MgB₉N (R-3m) by r2SCAN -> average volume per atom 7.9 Å³ per atom; vs experiment: volume 7.96 Å³/atom (293 K, diffraction)